Simulation summary

Formula, Symmetry, Case, Method, Volume [Å3/atom], experiment
ScYO3, P3m1, at a pressure of 4.5 GPa, r2SCAN, 12.0, -
MnLiCs2C6N6, Fm-3m, -2% uniaxial strain parallel to [110], PBE, 19.3, unstrained MnLiCs2C6N6 (Fm-3m): volume = 18.96 Å³/atom (diffraction)
Al3PdNiY, P63/mmc, -, PBEsol, 16.4, -
Ba2TiSnO6, Fm-3m, -, PBE, 13.9, -
Sn2NiAg5, Pm, -, PET-OMat-S (machine-learned potential), 18.4, -
zinc-blende ZnS, -, -, PBEsol, 19.2, volume = 19.09 Å³/atom (diffraction)
Ga2CuInO4, P-6m2, -, LDA, 11.6, -
Ge2N2O, Cmc21, -, revPBE+D3(BJ), 13.7, volume = 13.68 Å³/atom (diffraction)
Al2Ga3InP6, P3m1, -, GFN1-xTB (tight binding), 22.5, -
TiSi3O8, P3m1, -, rigid-ion Morse (force field), 18.5, -
AgPS3, C2/m, -, PBE, 25.3, volume = 21.13 Å³/atom (diffraction)
NiIrRu2, P-6m2, -, LDA, 12.6, -
rhombohedral FeBiO3, -, (0001) in-plane biaxial strain of +3.6%, PBEsol, 12.7, unstrained FeBiO3 (R3c): volume = 12.48 Å³/atom (diffraction)
LiCr2IO6, P-31m, -, PBE+U, 10.9, -
ordered Ta0.5Nb0.5W, P2/m, (001) in-plane biaxial strain of -1%, MACE-MPA-0 (machine-learned potential), 16.9, -
ordered SrZr0.5Ti0.5O3, Pmm2, at a pressure of 4 GPa, PBEsol, 12.8, -
CuIr, P-6m2, -, r2SCAN, 13.2, -
PtCo7Ge7Si, Cm, -3% biaxial strain in the (010) plane, r2SCAN+rVV10, 12.9, -
ordered Rb0.5K1.5Se, P6/mmm, -, PET-OMAD-S (machine-learned potential), 39.3, -
cinnabar HgTe, P3121, at a pressure of 3 GPa, LDA, 25.5, HgTe (F-43m) at ambient pressure: volume = 33.70 Å³/atom (diffraction)
CoCu, P-6m2, -, PBE, 11.6, -
Ta2Co, I4/mcm, +2% biaxial strain in the (001) plane, EAM (force field), 16.0, unstrained Ta2Co (I4/mcm): volume = 15.49 Å³/atom (diffraction)
VTaSe5, I4mm, at a pressure of 3 GPa, PBE, 35.0, -
21R-SiC, R3m, +1.6% biaxial strain in the (0001) plane, Vashishta (force field), 10.5, unstrained SiC (P3m1): volume = 10.35 Å³/atom (diffraction)